Computed values

CoAg₃Au₂Sn₈ (#6); r2SCAN+rVV10; electronic density of states near the Fermi level (within about 0.4 eV) 0.420 states/eV per atom
Ba₂CaCu₂Tl₂O₈ (#139), pressure: 16 GPa; r2SCAN+rVV10; electronic density of states near the Fermi level (within about 0.4 eV) 0.146 states/eV per atom
HfCuPb (#62); WC; electronic density of states near the Fermi level (within about 0.4 eV) 0.536 states/eV per atom
Al₅N₂PAs₂ (#160), 20% unlike-species pairs, R3m ordering; GGA-PBEsol; electronic density of states near the Fermi level (within about 0.4 eV) 0.093 states/eV per atom
Fe₂AlB₂ MAB phase, collinear up-up-down state; PBEsol+SOC; electronic density of states near the Fermi level (within about 0.4 eV) 0.627 states/eV per atom; maximum site-projected spin moment 1.054 Bohr magnetons; maximum absolute site-resolved orbital moment m_orb 0.008 Bohr magnetons; relative energy ΔE (FM start = 0) 35.57 meV per Fe atom; vs experimental value: Fe2AlB2 (Cmmm): ordered moment 1.22 μB (for Fe, 5 K, SQUID saturation magnetization per Fe atom)
HfSnS₂Te₂ (#74), -2.4% (001) biaxial strain; rev-vdW-DF2; electronic density of states near the Fermi level (within about 0.4 eV) 0.349 states/eV per atom; energy difference ΔE with respect to the unstrained lattice 5.920 meV/atom; average in-plane stress (tensile positive) -1.478 GPa
Au₁₂InSn₂ (#87); WC; electronic density of states near the Fermi level (within about 0.4 eV) 0.268 states/eV per atom
Co5Al6 (Immm); HSE12s; electronic density of states near the Fermi level (within about 0.4 eV) 0.245 states/eV per atom